## Ba4Bi2O [I4mm]
WC results
calculated min. direct gap: 0.568 eV

## TiTeSe2S2 [P-1], biaxially strained by +1.2% in the (100) plane
HSE03 results
calculated min. direct gap: 0.461 eV

## RbBrF2 [R-3m]
HISS results
calculated min. direct gap: 5.593 eV
directionally averaged hole effective mass (harmonic mean): 2.795 mₑ
second-order elastic constant C11: 20.35 GPa
second-order elastic constant C12: 10.22 GPa
second-order elastic constant C13: 12.90 GPa
second-order elastic constant C33: 26.14 GPa

## BeO [P42/mnm]
evGW0@PBEsol results
calculated min. direct gap: 10.29 eV
measured: BeO (wurtzite, P63mc): band gap 10.6 eV

## R-phase bismuth iron oxide, biaxially strained by -3% in the (0001) plane, cell otherwise fixed
PBEsol0 results
calculated min. direct gap: 4.366 eV
highest spin magnetic moment among all atomic sites: 4.006 μB
strain energy: 28.39 meV per atom
mean biaxial stress (tension positive): -13.53 GPa
measured: unstrained BiFeO3 (rhombohedrally distorted perovskite, R3c): ordered moment 4.11 μB (single crystal, for Fe)

## calcium ferrite-type strontium indium oxide
M05 results
calculated min. direct gap: 4.513 eV
measured: band gap 3.8 eV (orthorhombic, powder, UV-vis diffuse reflectance)

## barium metatitanate [R-3]
B1WC results
calculated min. direct gap: 5.153 eV
measured: BaTiO3 (tetragonal, P4mm): smallest direct gap 3.05 eV (single crystal, 298 K, from k^2 extrapolation, optical absorption edge)

## cubic antiperovskite Sr3GeO [Pm-3m]
r2SCAN+D3(BJ) results
remark: doubtful: the gap is so narrow that the bands may be crossed or inverted
calculated min. direct gap: 0.113 eV

## Cd4MgO5 [I-4], -2.25% strain applied along the [001] axis
HSE results
calculated min. direct gap: 1.626 eV
strain energy: 0.799 meV per atom
axial stress under uniaxial loading (tensile positive): -0.702 GPa

## Ag2KPS4 [I-42m]
GGA-PBEsol results
calculated min. direct gap: 1.680 eV

## Th2ZnMgN4 [Pmm2]
revM11 results
calculated min. direct gap: 6.299 eV

## Rb2SeCl4I2 [I4/m]
B3LYP results
calculated min. direct gap: 2.999 eV

## TiGeO4 [P-421m]
GGA-PBEsol results
calculated min. direct gap: 1.476 eV

## ScLuNa2SeS3 [Pm]
HSE results
calculated min. direct gap: 2.711 eV

## wolframite-type scandium orthotantalate, -2% strain applied along the [100] axis
HSE results
calculated min. direct gap: 5.719 eV

## Au4Sr4As3P [Imm2], biaxially strained by -0.5% in the (001) plane
HSE results
calculated min. direct gap: 0.802 eV
strain energy: 0.280 meV per atom
mean biaxial stress (tension positive): -0.345 GPa

## CaBa4S5 [I4/mmm]
HSE results
calculated min. direct gap: 3.058 eV

## magnesium boronitride [P63/m]
TASK results
calculated min. direct gap: 3.899 eV

## SnLa2MgO6 [R-3]
DD-RSH-CAM results
calculated min. direct gap: 7.326 eV

## TiNa2Cs2Te4 [C222]
HSE results
calculated min. direct gap: 2.294 eV

## ZnCd7Se8 [P3m1]
SG4 results
calculated min. direct gap: 0.608 eV

## Li5HF4 [R-3m]
RS-DDH results
calculated min. direct gap: 9.322 eV

## AlInZnTe4 [I-4]
HSE results
calculated min. direct gap: 1.925 eV
directionally averaged hole effective mass (harmonic mean): 0.297 mₑ

## InGaB2N4 [I-42m], +1.6% biaxial strain in the (110) plane, other dimensions held
HSE results
calculated min. direct gap: 2.991 eV

## GaIn4P5 [I-4], -4.5% strain applied along the [100] axis
HSE results
calculated min. direct gap: 1.454 eV
strain energy: 11.95 meV per atom
axial stress under uniaxial loading (tensile positive): -3.297 GPa
measured: unstrained Ga0.2In0.8P (alloy, F-43m): band gap 1.54 eV (single crystal, 300 K, direct, absorption)

## MgCd3Hg2Te6 [P3m1], +2.4% uniaxial strain along [1-100]
AM05 results
remark: doubtful: the gap is so narrow that the bands may be crossed or inverted
calculated min. direct gap: 0.036 eV

## Co2SbAsO2 [P21]
PBEsol+U results
calculated min. direct gap: 1.177 eV

## Cu2SrSiSe4 [I-42m], in the unit cell of CaCu2SiSe4
HISS results
calculated min. direct gap: 3.161 eV

## orthorhombic-II hafnium(IV) oxide, -1% strain applied along the [010] axis
HSEsol results
calculated min. direct gap: 4.764 eV
measured: unstrained HfO2 (monoclinic, P21/c): smallest direct gap 5.61 eV (powder, 300 K, diffuse reflectance)

## B4 magnesium selenide, biaxially strained by +0.75% in the (11-20) plane
M06-2X results
calculated min. direct gap: 5.757 eV
measured: unstrained MgSe (zinc blende, F-43m): band gap 4.05 eV (300 K)

## 2H-silver aluminium oxide, +1.5% strain applied along the [1-100] axis
DD-RSH-CAM results
calculated min. direct gap: 4.745 eV

## Al3PAsSb [C222], -1% strain applied along the [010] axis
B3PW91 results
calculated min. direct gap: 2.179 eV